First-principles data

3R-MoSe2 (R3m)
functional: r2SCAN+rVV10
remark: doubtful: it includes the strain energy of another functional's geometry
heat of formation: -0.74 eV/atom
experiment: MoSe2 (P63/mmc): formation enthalpy = -234.2 kJ/mol (powder, 298.15 K, fluorine-combustion calorimetry)

titanium cobalt palladium germanide (Ti3CoPd2Ge3) (Amm2)
functional: revTPSS
remark: doubtful: it includes the strain energy of another functional's geometry
heat of formation: -0.73 eV/atom

ordered Ta0.6Nb0.4C (R-3m)
functional: SCAN
remark: doubtful: it includes the strain energy of another functional's geometry
heat of formation: -0.63 eV/atom

ordered Zr0.5Ti0.5S2 (Pc)
functional: PW91
remark: doubtful: it includes the strain energy of another functional's geometry
heat of formation: -1.32 eV/atom

indium gallium aluminum selenide (In2GaAlSe6) (R3)
functional: GGA-PBE
heat of formation: -0.53 eV/atom

TiTa7Al2C6 (P3m1)
functional: LDA
remark: doubtful: it includes the strain energy of another functional's geometry
heat of formation: -0.69 eV/atom

zirconium gold phosphide (Zr4AuP) (P4/mcc)
functional: GGA-PBE
remark: doubtful: it includes the strain energy of another functional's geometry
heat of formation: -0.69 eV/atom

MoVS4 (Pmmn)
functional: LDA
heat of formation: -1.14 eV/atom